Computed values

Task: estimate the mTASK result for a neutral S self-interstitial (S_i) in rhombohedral IrKS2 (space group #166) (28-atom cell).
Answer: theoretical widest gap near the Fermi level 2.208 eV and theoretical gap between filled and empty levels 2.208 eV

Task: estimate the DFT-HSE06 result for Co replacing Au (Co_Au) in orthorhombic AuLaBaTe3 (space group #63) (1 in 6).
Answer: theoretical widest gap near the Fermi level 1.208 eV, theoretical gap between filled and empty levels 1.208 eV, net spin moment of the cell 2 μB and largest spin moment on one atom 1.968 μB

Task: estimate the DFT-HSE06 result for monoclinic Ti3Tl3Cs6Br16Cl2 (space group #8) (close pair) (remark: doubtful).
Answer: theoretical widest gap near the Fermi level 2.626 eV

In the lab, MgB7 (Imma) shows a band gap of 1.9 eV (single crystal, UV-vis spectroscopy).
Task: estimate the DFT-HSE06 result for monoclinic MgB7 (space group #12).
Answer: theoretical widest gap near the Fermi level 2.168 eV and theoretical gap between filled and empty levels 2.168 eV

Task: estimate the DFT-HSE06 result for neutral Li in an interstitial position (Li_i) in trigonal TlGeVCl6 (space group #149) (27-atom cell) (remark: doubtful: the run may have ended in a false, metastable or unconverged electronic or spin state).
Answer: theoretical widest gap near the Fermi level 2.096 eV, theoretical gap between filled and empty levels 0.000 eV and largest spin moment on one atom 2.204 μB

Task: estimate the r²SCAN+rVV10 result for a neutral Zn vacancy (site 5 of 7) in MgZn7O8 (space group Cm) (32-atom cell) (remark: doubtful: the moment doesn't fit the electron count, so bands are partly filled on this k-mesh).
Answer: theoretical widest gap near the Fermi level 1.457 eV and theoretical gap between filled and empty levels 0.000 eV

Task: estimate the DFT-PBEsol result for Sb replacing Fe (Sb_Fe) in orthorhombic FeLi2SiO4 (space group #31) (1 in 4).
Answer: theoretical widest gap near the Fermi level 1.192 eV and theoretical gap between filled and empty levels 0.000 eV

In experiments on undoped ZrBaO3 (cubic perovskite, Pm-3m), the band gap is 5.3 eV.
Q: What does HISS give for Bi replacing Zr (Bi_Zr) in orthorhombic ZrBaO3 (space group #74) (1 in 8) (remark: doubtful)?
A: The theoretical widest gap near the Fermi level is 2.168 eV, the net spin moment of the cell is 0.500 μB and the largest spin moment on one atom is 0.104 μB.

Task: estimate the DSH result for rhombohedral La3SO3 (space group #148).
Answer: theoretical widest gap near the Fermi level 3.108 eV and theoretical gap between filled and empty levels 1.099 eV

Q: What does DD-PBE0 give for a neutral Sc vacancy (site 2 of 3) in Sc2InN3 (space group Pmmm) (48-atom cell)?
A: The theoretical widest gap near the Fermi level is 1.488 eV, the theoretical gap between filled and empty levels is 0.000 eV and the largest spin moment on one atom is 0.373 μB.

Task: estimate the r²SCAN+rVV10 result for Cl replacing Se (Cl_Se) (site 2 of 2) in orthorhombic Pb8SSe6Te (space group #65) (1 in 12).
Answer: theoretical widest gap near the Fermi level 0.578 eV and theoretical gap between filled and empty levels 0.000 eV

Task: estimate the DFT-HSE06 result for Cu substituting for Pt in Cs2PtH4 (space group P42/mnm) (1 in 4).
Answer: theoretical widest gap near the Fermi level 2.360 eV, theoretical gap between filled and empty levels 1.577 eV, net spin moment of the cell 1 μB and largest spin moment on one atom 0.314 μB

Task: estimate the DFT-HSE06 result for Hg replacing Zn (Hg_Zn) in tetragonal ordered Cd0.5Zn0.5O (space group #115) (1 in 8).
Answer: theoretical widest gap near the Fermi level 1.214 eV and theoretical gap between filled and empty levels 1.214 eV

Task: estimate the r²SCAN+D3(BJ)-ATM result for trigonal ZrHf4SSe9 (space group #156).
Answer: theoretical widest gap near the Fermi level 0.736 eV and theoretical gap between filled and empty levels 0.736 eV

Q: What does PBE0 give for a neutral K vacancy (V_K) in orthorhombic SnCdKCs (space group #38) (32-atom cell) (remark: doubtful)?
A: The theoretical widest gap near the Fermi level is 0.660 eV and the theoretical gap between filled and empty levels is 0.660 eV.

Q: What does DFT (LDA) give for a neutral Sr vacancy (V_Sr) in orthorhombic Al2SrSe2Te2 (space group #66) (28-atom cell) (remark: doubtful: the moment doesn't fit the electron count, so bands are partly filled on this k-mesh)?
A: The theoretical widest gap near the Fermi level is 1.733 eV and the theoretical gap between filled and empty levels is 0.000 eV.

Q: What does DFT-PBEsol give for triclinic Cd6SeTe5 (space group #1)?
A: The theoretical widest gap near the Fermi level is 0.509 eV and the theoretical gap between filled and empty levels is 0.509 eV.

Q: What does DFT-HSE06 give for neutral Cu in an interstitial position (Cu_i) in trigonal Mn2GeI6 (space group #162) (27-atom cell) (remark: not the ground state)?
A: The theoretical widest gap near the Fermi level is 1.503 eV, the theoretical gap between filled and empty levels is 0.813 eV, the net spin moment of the cell is 29 μB and the largest spin moment on one atom is 4.678 μB.

Task: estimate the DFT-HSE06 result for a neutral Ge vacancy (V_Ge) (site 2 of 2) in monoclinic Ge4HfSnO8 (space group #10) (42-atom cell).
Answer: theoretical widest gap near the Fermi level 1.002 eV, theoretical gap between filled and empty levels 0.708 eV and net spin moment of the cell 2 μB

Task: estimate the DFT-HSE06 result for V substituting for W in CaWO4 (space group I41/amd) (1 in 6).
Answer: theoretical widest gap near the Fermi level 4.273 eV, theoretical gap between filled and empty levels 1.105 eV, net spin moment of the cell 1 μB and largest spin moment on one atom 0.272 μB

Task: estimate the DFT-HSE06 result for In3AlAs4 (space group Cm).
Answer: theoretical widest gap near the Fermi level 0.770 eV and theoretical gap between filled and empty levels 0.770 eV

Q: What does DFT-HSE06 give for Si substituting for Ga in InGa4Sb5 (space group I-4) (1 in 12)?
A: The theoretical widest gap near the Fermi level is 0.434 eV and the theoretical gap between filled and empty levels is 0.000 eV.

Q: What does DFT (LDA) give for tetragonal MgSO4 (space group #82)?
A: The theoretical widest gap near the Fermi level is 5.570 eV and the theoretical gap between filled and empty levels is 5.570 eV.

Q: What does DFT-HSE06 give for C replacing N (C_N) in tetragonal RaHN (space group #107) (1 in 8) (remark: doubtful)?
A: The theoretical widest gap near the Fermi level is 0.860 eV.

Task: estimate the DFT-HSE06 result for Te replacing S (Te_S) (next to 1 Mg and 3 Zn) in monoclinic Zn2MgS2Se (space group #8) (1 in 12).
Answer: theoretical widest gap near the Fermi level 3.074 eV and theoretical gap between filled and empty levels 3.074 eV

In experiments on undoped MgGeO3 (Pbca), the optical gap is 5.68 eV (polycrystal, 295 K, diffuse reflectance).
Q: What does DFT-HSE06 give for Zn substituting for Ge in ilmenite-type MgGeO3 (space group R-3) (1 in 8)?
A: The theoretical widest gap near the Fermi level is 4.268 eV, the theoretical gap between filled and empty levels is 1.386 eV, the net spin moment of the cell is 2 μB and the largest spin moment on one atom is 0.256 μB.

Q: What does DFT-r2SCAN give for orthorhombic InK3P2 (space group #72)?
A: The theoretical widest gap near the Fermi level is 1.229 eV and the theoretical gap between filled and empty levels is 1.229 eV.

In experiments on undoped Ta4Ba5O15 (hexagonal layered perovskite, P-3m1), the optical gap is 3.97 eV (powder, 298 K, UV-vis diffuse reflectance).
Q: What does DFT-HSE06 give for Ir replacing Ta (Ir_Ta) (3-fold site) in trigonal Ta4Ba5O15 (space group #164) (1 in 4) (remark: doubtful)?
A: The theoretical widest gap near the Fermi level is 1.198 eV.

Q: What does TASK give for Sn replacing Sb (Sn_Sb) (site 2 of 2) in monoclinic KRbSb2S4 (space group #5) (1 in 8)?
A: The theoretical widest gap near the Fermi level is 1.640 eV and the theoretical gap between filled and empty levels is 0.960 eV.

Q: What does HSE06+D3(BJ) give for a neutral S vacancy (site 4 of 7) in Mo4S7Te (space group P3m1) (36-atom cell)?
A: The theoretical widest gap near the Fermi level is 0.230 eV and the theoretical gap between filled and empty levels is 0.044 eV.

Task: estimate the RS-DDH result for a neutral O vacancy (V_O) in tetragonal MoOBr4 (space group #79) (30-atom cell).
Answer: theoretical widest gap near the Fermi level 0.640 eV, theoretical gap between filled and empty levels 0.000 eV, net spin moment of the cell 2 μB and largest spin moment on one atom 0.732 μB

Task: estimate the mTASK result for orthorhombic Al3GaPAs3 (space group #38).
Answer: theoretical widest gap near the Fermi level 2.271 eV and theoretical gap between filled and empty levels 2.271 eV